formula & space group & case & theory & remark & ω_max(Γ) [1/cm] & measured \\
\hline
scheelite-type barium molybdate(VI) & I4₁/a, #88 & at 6 GPa & DFT (PBEsol) & without LO-TO splitting & 903 & BaMoO4 (I41/a) at ambient pressure: highest zone-centre phonon = 892 cm⁻¹ (spontaneous Raman) \\